First-principles data

According to DFT (LDA), AlCoCuHf (Pmm2) has a formation energy of -0.20 eV/atom. According to LDA (VWN), zincblende zinc(II) selenide ((001) biaxial strain, ε = +2.4%) has a hole mass (harmonic mean over directions) of 0.186 m_e. Measurements on unstrained ZnSe (zincblende, F-43m) find a hole mass of 0.6 m_e. At the GFN1-xTB (tight binding) level, w-boron nitride ([1-100] axis strained uniaxially by +2%) shows an energy relative to the unstrained cell of 6.212 meV/atom and a uniaxial stress, positive in tension of 16.68 GPa. At the DFT-r2SCAN level, Cr3Mo4N8Ti (P3m1) (at 8 GPa) shows a density of states within about 0.4 eV of the Fermi level of 0.519 states/eV per atom. According to vdW-DF-cx, Ag5CuSn2 (Pmm2) (-3% biaxial strain in the (010) plane) has a volume of 17.5 Å³/atom. At the PET-OMAD-S (machine-learned potential) level, HfN4NbZr2 (Cmmm) shows a volume of 11.4 Å³/atom. At the PBE+D3(BJ) level, CsZn2Al2 (I4/mmm) shows a formation energy of 0.28 eV/atom. According to DFT-PBEsol, Fe6Nb7 (R-3m) has a density of states within about 0.4 eV of the Fermi level of 1.169 states/eV per atom, a spin polarisation near the Fermi level of -14.23 % and a largest spin moment on one atom of 1.112 μB. At the PET-OMat-S (machine-learned potential) level, C2CrTa2 (R-3m) shows a volume of 11.9 Å³/atom. According to DFT-PBE, AlAsBSb (R3m) ((0001) biaxial strain, ε = +0.75%) has a theoretical band gap of 0.00 eV. At the DFT-PBEsol level, 2H-SiC (P63mc) shows an energy relative to the R3m structure of 3.02 meV/atom. At the DFT-r2SCAN level, CoGe4Ni3 (R3) (remark: doubtful: it includes the strain energy of another functional's geometry) shows a formation energy of -0.07 eV/atom. According to EAM (force field), WMo (P2/m) (+1% biaxial strain in the (001) plane) has an energy relative to the unstrained cell of 4.930 meV/atom and a mean in-plane stress, positive in tension of 4.939 GPa. At the PBE0@PBE level, YAlO3 (R-3c) shows a theoretical band gap of 7.79 eV. According to vdW-DF-cx, Ni3Rb2S4 (Fmmm) (uniaxial ε_[010] = -2.25%, ε⊥ = 0) has an energy relative to the unstrained cell of 2.927 meV/atom and a uniaxial stress, positive in tension of -2.093 GPa. At the DFT-PBE level, YInSnMoS8 (I-4m2) (at 3 GPa) (remark: doubtful) shows a density of states within about 0.4 eV of the Fermi level of 0.146 states/eV per atom. At the DFT-PBEsol level, CuPt-ordered In0.5Ga0.5As (R3m) shows a lattice constant a of 4.156 Å, a lattice constant c of 20.42 Å, a density of 5.453 g/cm³, a mean distance to the nearest neighbour of 2.500 Å, a shortest distance from Ga to its first shell of neighbours of 2.447 Å and a longest distance from Ga to its first shell of neighbours of 2.515 Å. At the MACE-MPA-0 (machine-learned potential) level, AlCu2O4Sc (P-6m2) ((11-20) biaxial strain, ε = -1.5%) shows a volume of 11.5 Å³/atom. According to PBE+D3(BJ), ordered PtS0.5Se1.5 (P21/m) ([001] axis strained uniaxially by -0.5%) has a lattice constant a of 4.833 Å, a lattice constant b of 7.446 Å, a lattice constant c of 6.414 Å, a density of 9.483 g/cm³, a mean distance to the nearest neighbour of 2.459 Å and a shortest distance from Pt to its first shell of neighbours of 2.407 Å. According to MACE-MPA-0 (machine-learned potential), ordered In0.75Al0.25N (P3m1) has a volume of 14.7 Å³/atom. According to HSEsol, yttrium indium oxide (R32) has a theoretical band gap of 3.91 eV. Experiment gives YInO3 (P63cm) a band gap of 3.8 eV (powder, diffuse reflectance edge). At the DFT-PBEsol level, O6SnSr2Ti (P4/mmm) (at 12 GPa) (remark: doubtful) shows an electron effective mass of 1.63 m_e. According to MACE-MPA-0 (machine-learned potential), Al2InN3 (Cmc21) (+3% (001) biaxial strain, out-of-plane dimension fixed) has a lowest optical phonon at the zone centre (negative if imaginary) of 112.3 cm⁻¹. According to rigid-ion Morse (force field), Ba2O6SnTi (P4/mmm) (+2.4% (001) biaxial strain, out-of-plane dimension fixed) has an energy relative to the unstrained cell of 15.81 meV/atom and a mean in-plane stress, positive in tension of 7.351 GPa.